Computed values

According to r2SCAN+rVV10, the (120) surface of PtS (space group P42/m) has an E_surf of 1.34 J/m^2.
According to r2SCAN+rVV10, rhombohedral lanthanum silver telluride (LaAg8Te6) (space group R-3) has a net magnetization of 0.00 Bohr magnetons per atom.
At the r2SCAN level, the (110) surface of CsCl-type ScIr shows an E_surf of 2.09 J/m^2.
According to HSEsol, triclinic lead chromium tin telluride (Pb7CrSn8Te16) (space group P1) has a calculated density of 7.34 g/cm^3 and an energy above the convex hull of competing phases of 27 meV/atom.
According to r2SCANh, triclinic ordered CuIn0.5Al0.5SeS (space group P1) has a calculated minimum direct energy gap of 1.64 eV, a bandgap calculated with spin–orbit coupling (SOC) of 1.63 eV, a calculated density of 4.78 g/cm^3 and an energy above the convex hull of competing phases of 41 meV/atom.
At the r2SCAN+rVV10 level, the (0001) surface of rhombohedral lithium holmium sulfide (LiHoS2) (space group R-3m) (remark: 4f levels left out) shows an E_vac − E_VBM of 4.88 eV.
At the r2SCAN level, the (111) surface of orthorhombic intermetallic VRh (space group Cmmm) shows a vacuum work function of 4.17 eV.
In experiments on CaCO3 (R-3c), the bulk modulus is 69.5 GPa (calcite I, 300 K, high-pressure powder XRD). At the r2SCAN level, calcite (calcium carbonate) shows a K_0 of 83 GPa.
According to r2SCAN, orthorhombic Zr3GeN (space group Cmcm) has a calculated density of 7.09 g/cm^3, an energy above the convex hull of competing phases of -38 meV/atom, a cohesive energy of 6.45 eV per atom and a D(E_F) of 0.44 per eV per atom.
At the r2SCAN level, monoclinic MgIn2GeN4 (space group Pc) shows a net magnetization of 0.00 Bohr magnetons per atom.
At the r2SCAN level, monoclinic Sc3SiTe2 (space group C2/m) shows a cell volume per atom of 23.9 A^3/atom.
At the r2SCAN level, rhombohedral potassium tetraselenoantimonate (K3SbSe4) (space group R3c) shows a calculated density of 3.52 g/cm^3, an energy above the convex hull of competing phases of -31 meV/atom and a cohesive energy of 2.93 eV per atom.
According to r2SCAN, a H interstitial defect (H_{i}) in tetragonal intermetallic Sc2CoGa8 (space group P4/mmm) (remark: in a cell of 22 atoms) has a binding energy of a single interstitial H atom of -0.72 eV and a relaxation volume of one H interstitial of 3.8 Å^3.
At the r2SCAN+rVV10 level, Ag2ZnSiTeS3 (space group Cm) shows a rigidity modulus of 19 GPa and a Young's modulus E of 51 GPa.
According to r2SCAN, hexagonal intermetallic BaAl5 (space group P6/mmm) has a K_0 of 58 GPa.
At the the study of a defect (r2SCAN+rVV10, against HSE06's band edges) level, P on S's site in 2H-WS2 (space group P63/mmc) shows a defect formation energy E_f (E_F at midgap, most favorable chemical potentials) of 0.49 eV.
According to r2SCAN+rVV10, the (010) surface of orthorhombic Hg3TeS2 (space group Imm2) has an E_surf of 0.30 J/m^2.
At the r2SCAN+rVV10 level, hexagonal gold antimonide (AuSb) (space group P6_3/mmc) shows a net magnetization of 0.00 Bohr magnetons per atom.
At the r2SCAN level, the (101) surface of tetragonal NaBa4Al2B8O18Br3 (space group P4_2nm) shows an E_surf of 0.86 J/m^2.
According to r2SCAN, La7Ir3 (space group P63mc) has an elongation of the equilibrium morphology of 1.01, an equilibrium crystal shape (ECS) flatness of 1, a proportion of the equilibrium particle surface occupied by the dominant facet type of 39.3 %, an average surface energy γ_avg of the Wulff particle of 0.84 J/m^2, a formation energy of a 5-nanometer particle of -0.443 eV per atom and an equilibrium morphology sphericity of 0.96.
According to HSE06, Tl2SrTe2 (space group R-3m) has a calculated E_gap of 1.49 eV.
At the r2SCAN level, the (101) surface of orthorhombic PbCu2TeSe2 (space group Imm2) (remark: on the PbCu2 side of (101), C next to Cu, O to Pb and Te) shows a CO2 dissociation barrier relative to the adsorbed molecule at the r2SCAN level of 2.60 eV, a dissociative adsorption barrier of gas-phase CO2 (r2SCAN) of 2.458 eV, a r2SCAN final-state (FS) energy of CO2 split into neighbouring adsorbates of 1.64 eV and a r2SCAN saddle-point energy for CO2 dissociation of 2.46 eV.
At the r2SCAN level, NpPt2Zn4 (space group P42/mnm) shows a formation energy from the elements of -0.66 eV per atom.
According to PET-MAD, by classical dynamics at 300 K, cubic double perovskite Sr2AlSbO6 (temperature: 1600) has a linear expansion coefficient α at 300 K from uMLIP molecular dynamics of 12.3 ppm/K.
At the an optimally tuned hybrid level, monoclinic tetrafluorobenzoquinone (C6O2F4) (space group P2_1/c) shows a calculated E_gap of 4.59 eV.
According to r2SCAN+U, a neutral Ni vacancy in Rb2NiO2 (space group I4/mmm) has a net magnetic moment of the vacancy supercell relative to the pristine supercell of 2 Bohr magnetons.
At the r2SCAN level, the (10-11) surface of hexagonal barium calcium indium oxide (BaCa2In6O12) (space group P-6) shows an E_surf of 1.40 J/m^2.
At the r2SCAN level, NiIrP (space group Pnma) shows a net magnetization of 0.00 Bohr magnetons per atom.
According to r2SCAN, a neutral vacant Cu site (VCu) in tetragonal intermetallic Pt2CuAl (space group P4/mmm) has a net magnetic moment of the vacancy supercell relative to the pristine supercell of 0.00 Bohr magnetons.
According to r2SCAN, the (116) surface of Zr2Sb (space group I4/mmm) has a vacuum work function of 3.64 eV.
According to r2SCAN, the (11-20) surface of hexagonal ZrO (space group P-62m) (remark: on the Zr side of (11−20), next to Zr) has a NH3 dissociation barrier relative to the adsorbed molecule at the r2SCAN level of 0.46 eV, a r2SCAN saddle-point energy for NH3 dissociation of -0.718 eV and a r2SCAN final-state (FS) energy of NH3 split into neighbouring adsorbates of -3.10 eV.
In experiments on LaCuTeS (P21/c), the volume is 23.46 Å³/atom (153 K, diffraction). At the r2SCAN level, monoclinic LaCuTeS (space group P2_1/c) shows a cell volume per atom of 23.8 A^3/atom.